[r2SCAN meta-GGA] Ta2O5 in Pmmn: theoretical band gap = 2.7 eV; vs experiment: Ta2O5 (phase not stated): band gap = 3.9 eV
[DFT (PBEsol)] WTiO₄ in Cmmm, No. 65, at p = 4 GPa: V/N = 11 Å3/atom
[DFT (PBE)] ordered Si₂.₅Ge₀.₅C₂ in I4̄, No. 82, ε_biax = +1% in the (001) plane, all other strains zero: average nearest-neighbour interatomic distance = 1.973 Å, shortest Ge–X distance (X in the first shell) = 2.281 Å, longest Ge bond length in the first coordination shell = 2.281 Å
[rVV10] SnMo₃Te₈ in Pmm2, No. 25: enthalpy of formation = 0.0 eV per atom
[DFT (PBE)] TaZr₂SnSe₃S₅ in P3m1, No. 156: near-Fermi-level density of states (DOS, window half-width ≈ 0.4 eV) = 0.429 states/eV per atom
[BLYP] ordered Mg₀.₅Hg₀.₅Te in R3m, No. 160: lowest zone-center optical phonon frequency (negative if imaginary) = 29.62 cm⁻¹
[DFT (PBEsol)] K4ZnP2 in R-3m (remark: doubtful): total (electronic + ionic) dielectric constant = 9
[DFT (PBE)] Hf₂Ti₂CN₃ in Pmm2, No. 25, +1.5% (010) biaxial strain: longest C bond length in the first coordination shell = 2.283 Å, εzz (z normal to the (010) plane) = -0.710 %
[PET-OMat-S (machine-learned potential)] TaNb7C8 in P2/m, +1% biaxial strain in the (001) plane: V/N = 12 Å3/atom
[DFT (PBE)] Y₂Sc₃N₅ in C2/m, No. 12, under +1.2% shear between [001] and [010]: E_strained − E_unstrained = 0.757 meV atom⁻¹, shear stress τ = 1.574 GPa
[PET-MAD-S 1.6 (machine-learned potential)] NaAsNCl in R3m, No. 160: enthalpy of formation = -0.4 eV per atom
[DFT (PBEsol)] PdNi₂ in P3̄m1, No. 164, +2% [0001] uniaxial strain: lattice parameter a = 2.588 Å, lattice parameter c = 6.290 Å, calculated density = 10.19 g/cm^3, average nearest-neighbour interatomic distance = 2.490 Å, shortest Pd–X distance (X in the first shell) = 2.588 Å, longest Pd bond length in the first coordination shell = 2.643 Å
[PET-OMAD-S (machine-learned potential)] ZrTiNb₄N₆ in C2, No. 5, +1.6% (001) biaxial strain: E_strained − E_unstrained = 6.244 meV atom⁻¹, average in-plane stress (tensile positive) = 5.695 GPa
[DFT (PBE)] delta-tantalum nitride: V/N = 11 Å3/atom; vs experiment: TaN (P6/mmm): volume = 11.28 Å³/atom (diffraction)
[DFT (PBE)] In3AlGa2N6 in P31m, +1.5% uniaxial strain along [0001]: electron effective mass = 0.09 m0
[WC] ZrNb₂N₃ in C2/m, No. 12: near-Fermi-level density of states (DOS, window half-width ≈ 0.4 eV) = 0.415 states/eV per atom
[PBE+U] Rb3KMn2O6 in P63/mcm: V/N = 15 Å3/atom
[PET-OMat-S (machine-learned potential)] Ru2PtNiSi4 in Pm: V/N = 14 Å3/atom
[DFT (PBEsol)] PdAg3 in P-6m2: near-Fermi-level density of states (DOS, window half-width ≈ 0.2 eV) = 0.360 states/eV per atom, average vF = 8.739 10⁵ m/s, GH = 43.97 GPa, Young's modulus (Voigt–Reuss–Hill average) = 119.1 GPa, elastic constant C11 = 211.0 GPa, elastic constant C12 = 117.3 GPa
[DFT (PBEsol)] 4H-ZnS in P63mc, +3% biaxial strain in the (0001) plane, other dimensions held: theoretical smallest direct gap = 1.743 eV; vs experiment: unstrained ZnS (4H, P63mc): band gap = 3.85 eV
[PET-OMat-S (machine-learned potential)] PdTeSe in C2/m, No. 12, +1.5% [010] uniaxial strain: E_strained − E_unstrained = 1.217 meV atom⁻¹, σ (uniaxial, tension positive) = 1.177 GPa
[WC] SnAu in P6₃/mmc, No. 194: DOS at the Fermi level = 0.424 states/eV per atom
[PET-OMat-S (machine-learned potential)] TiNbSi₄ in Amm2, No. 38, +3% [001] uniaxial strain: V/N = 15 Å3/atom
[DFT (PBEsol)] RbYCdN₂ in P222, No. 16, +1.2% (100) biaxial strain: lattice parameter a = 5.886 Å, b-axis length = 6.193 Å, lattice parameter c = 6.761 Å, calculated density = 4.242 g/cm^3, average nearest-neighbour interatomic distance = 2.487 Å, shortest Cd–X distance (X in the first shell) = 2.376 Å